First-principles data

We ran r2SCAN meta-GGA on MgNiCuSb [F-43m] and found that its formation energy is -0.1 eV atom⁻¹. We ran HSE06 hybrid DFT on ZrGeTe₄ [Cmc2₁, orthorhombic] and found that its calculated band gap E_g is 0.8 eV. In the lab, ZrGeTe4 (Cmc21) shows an optical gap of 0.5 eV (roughly, an indirect gap, at room temperature, from a Tauc plot, on bulk flakes). We ran r2SCAN meta-GGA on Cr3VO7(OH) [Pm] and found that its total magnetic moment per atom is 0.6 Bohr magnetons per atom. We ran r²SCAN+rVV10 on KHSO₄ [P2₁2₁2₁, orthorhombic] and found that its calculated minimum direct band gap is 6.51 eV. We ran GW (G0W0@HSE06) on AgBiSnSe₃ [P3m1, trigonal] (start: HSE06) and found that its calculated band gap E_g is 0.5 eV. When chalcopyrite BeGeN₂ is calculated with HSE06 hybrid DFT, the calculated minimum direct band gap is 4.53 eV, the volumetric mass density is 4.98 g/cc and the decomposition energy (negative if stable) is 8 meV atom⁻¹. When BeGeN2 (Pmc21) is measured, the band gap is 4.9 eV (powder, diffuse reflectance). When RbNaLu₂O₄ [R3̄m, rhombohedral] is calculated with r²SCAN+rVV10, the mean atomic volume is 15 Å3/atom. When LaCu2O4 [C2/c] (element: Cu) is calculated with PBEsol+U+V, the average linear-response Hubbard U is 10.97 eV, the mean extended Hubbard parameter V for metal–ligand pairs (linear response) is 1.19 eV and the d-projected weight at the valence-band maximum (VBM) within PBEsol+U+V is 13 %.